AlB<sub>3</sub>Sb<sub>4</sub> (P-6m2)
functional: PBE+D3(BJ)
average volume per atom: 22.4 A^3/atom

Al<sub>3</sub>NSb<sub>2</sub> (P3m1)
functional: PBE
average volume per atom: 23.0 A^3/atom

B2 CoAl (Pm-3m), under biaxial strain of -2% in the (001) plane
functional: EAM (force field)
average volume per atom: 14.2 A^3/atom

Ni<sub>3</sub>Au<sub>3</sub>Sn<sub>2</sub> (R-3m)
functional: r2SCAN
average volume per atom: 16.2 A^3/atom

Cd<sub>2</sub>HgSe<sub>3</sub> (P3m1)
functional: LDA
average volume per atom: 27.1 A^3/atom

Hf4Se3S5 (P3m1)
functional: PBE+D3(BJ)
average volume per atom: 22.6 A^3/atom

Ti3Al (P63/mmc)
functional: r2SCAN
average volume per atom: 16.6 A^3/atom
observed: volume = 16.72 Å³/atom (300 K, diffraction)

wurtz-stannite Li<sub>2</sub>CdSnS<sub>4</sub>, under biaxial strain of +1.2% in the (001) plane
functional: PET-MAD-S 1.6 (machine-learned potential)
average volume per atom: 23.2 A^3/atom
observed: unstrained Li2CdSnS4 (Pmn21): volume = 22.48 Å³/atom (296 K, diffraction)

TaSbO5 (I4mm), at 5 GPa
functional: PBEsol
average volume per atom: 17.7 A^3/atom

CoAgCu (P3m1), -1.5% biaxial strain in the (0001) plane
functional: PBE
average volume per atom: 13.5 A^3/atom

Ag<sub>2</sub>Al<sub>3</sub> (P-3m1), -1.5% [0001] uniaxial strain
functional: PET-OMat-S (machine-learned potential)
average volume per atom: 18.2 A^3/atom

CsMgF<sub>3</sub> (Pm-3m)
functional: WC
average volume per atom: 14.7 A^3/atom

Pb<sub>3</sub>Se<sub>2</sub>Te (P-6m2)
functional: PET-MAD-S 1.6 (machine-learned potential)
average volume per atom: 38.6 A^3/atom

SiSn (P6<sub>3</sub>mc), starting from P63mc structure 2
functional: LDA
average volume per atom: 25.8 A^3/atom

YSi<sub>2</sub>NbO<sub>8</sub> (I-4m2)
functional: MACE-MPA-0+D3(BJ) (machine-learned potential)
average volume per atom: 11.3 A^3/atom

Ga3Al2Sb5 (R3m), -1.5% uniaxial strain along [1-100]
functional: MACE-MPA-0 (machine-learned potential)
average volume per atom: 29.6 A^3/atom

SiGe (P2/c)
functional: PBE
average volume per atom: 17.3 A^3/atom

Sn (P6<sub>3</sub>/mmc)
functional: GFN1-xTB (tight binding)
average volume per atom: 34.5 A^3/atom
observed: Sn (I41/amd): volume = 27.06 Å³/atom (298 K, diffraction)

V3Re7 (P3m1)
functional: PBEsol
average volume per atom: 14.3 A^3/atom

YTlO<sub>3</sub> (R32)
functional: r2SCAN
average volume per atom: 14.6 A^3/atom

stishovite (SiO<sub>2</sub>) (P4<sub>2</sub>/mnm), under an applied pressure of 2 GPa
functional: LDA
average volume per atom: 7.6 A^3/atom
observed: SiO2 (P42/mnm) at ambient pressure: volume = 7.79 Å³/atom (diffraction)

InGaN<sub>2</sub> (P3m1)
functional: SCAN
average volume per atom: 13.5 A^3/atom

Pb<sub>8</sub>SSe<sub>7</sub> (Amm2)
functional: GFN1-xTB (tight binding)
average volume per atom: 26.0 A^3/atom

Mg<sub>2</sub>ZrTiO<sub>6</sub> (P4/mmm)
functional: MACE-MPA-0 (machine-learned potential)
average volume per atom: 12.9 A^3/atom

CoNiTi<sub>2</sub>O<sub>6</sub> (R3)
functional: MACE-MPA-0 (machine-learned potential)
average volume per atom: 10.6 A^3/atom

tetragonal ZrO<sub>2</sub>, under biaxial strain of -1.6% in the (001) plane
functional: MACE-MPA-0 (machine-learned potential)
average volume per atom: 11.5 A^3/atom
observed: unstrained ZrO2 (P42/nmc): volume = 11.13 Å³/atom (diffraction)

Ga<sub>6</sub>P<sub>4</sub>SbAs (Cm)
functional: MACE-MPA-0+D3(BJ) (machine-learned potential)
average volume per atom: 21.9 A^3/atom

In<sub>3</sub>GaNSb<sub>3</sub> (Pmm2)
functional: PET-MAD-S 1.6 (machine-learned potential)
average volume per atom: 27.5 A^3/atom

NaBiNb<sub>2</sub>O<sub>6</sub> (Fm-3m)
functional: r2SCAN
average volume per atom: 12.9 A^3/atom

RhAgCd<sub>4</sub> (I4/mmm)
functional: PBEsol
average volume per atom: 21.3 A^3/atom

RhO<sub>2</sub> (I4<sub>1</sub>/amd)
functional: PBEsol
average volume per atom: 11.7 A^3/atom

WSSe (P-6m2)
functional: LDA
average volume per atom: 18.3 A^3/atom